Computed values

When Pb₃Si₂C in I4̄m2, No. 119 is calculated with DFT-LDA (remark: without LO-TO splitting), the top optical phonon is 427 cm⁻¹.
We ran Stillinger-Weber (force field) on CdHgTe2 in P3m1 and found that its elastic constant C44 is 15.42 GPa, its Poisson's ratio (Hill average) is 0.323, its longitudinal speed of sound in a polycrystal is 3.060 km/s, its transverse speed of sound in a polycrystal is 1.566 km/s and its elastic Debye temperature is 161.5 K.
We ran GGA-PBE on intermetallic CoNiCu₂ in Imm2, No. 44 and found that its density of states within about 0.2 eV of the Fermi level is 0.985 states/eV per atom, its mean Fermi velocity is 2.604 10⁵ m/s, its spin polarisation near the Fermi level is -64.70 % and its largest spin moment on one atom is 1.588 μB.
In the lab, MgSnN2 (alloy, Fm-3m) shows a band gap of 2.3 eV. We ran PBE0@PBE on magnesium tin nitride in R3̄m, No. 166 and found that its calculated band gap is 3.64 eV.